Calculated properties

At the r2SCAN meta-GGA level, NaNbO3 (R3c) shows a mean atomic volume of 12 Å^3/atom. In experiments on NaNbO3 (R3c), the volume is 11.93 Å³/atom (84 K, diffraction).
At the PET-OMAD-S (machine-learned potential) level, In2GaP2As (Imm2) shows a mean atomic volume of 24 Å^3/atom.
At the rigid-ion Morse (force field) level, SnSi2O6 (C2) (remark: doubtful: it relaxed to a cell whose proportions differ from the given one's by over 8%) shows a mean atomic volume of 15 Å^3/atom.
At the GFN1-xTB (tight binding) level, GeSi5 (C2/m) shows a mean atomic volume of 22 Å^3/atom.
According to DFT (PBE), Ta2WMo2 (C2/m) has a mean atomic volume of 17 Å^3/atom.
At the r2SCAN meta-GGA level, SnPbSi2CGe3 (Pm) shows a mean atomic volume of 22 Å^3/atom.
At the PET-MAD-S 1.6+D3(BJ) (machine-learned potential) level, In2Te5 (Cmc21) shows a mean atomic volume of 35 Å^3/atom. Experimentally, In2Te5 (C2/c) has a volume of 35.19 Å³/atom (diffraction).
At the Stillinger-Weber (force field) level, Cd2HgS3 (Cmc21) shows a mean atomic volume of 25 Å^3/atom.
At the EAM (force field) level, CoAgAl2 (P4mm) shows a mean atomic volume of 16 Å^3/atom.
At the SevenNet-0 (machine-learned potential) level, Ba2PbAs2O8 (P1) shows a mean atomic volume of 17 Å^3/atom.
At the PET-OMat-S (machine-learned potential) level, PtHgPb4 (I422) shows a mean atomic volume of 27 Å^3/atom.
According to PET-OMat-S (machine-learned potential), AgCoNiAl3 (P3m1) has a mean atomic volume of 13 Å^3/atom.
According to DFT (PBEsol), Co4HfZrGe4 (Cmmm) has a mean atomic volume of 14 Å^3/atom.
At the r2SCAN+D3(BJ) level, ordered LaMg2.5Cd1.5 (C222) shows a mean atomic volume of 26 Å^3/atom.
At the DFT (PBEsol) level, HfTiNbN3 (Imm2) shows a mean atomic volume of 10 Å^3/atom.
According to DFT (PBE), ordered Cs0.5Na0.5Cl (R-3m) has a mean atomic volume of 32 Å^3/atom.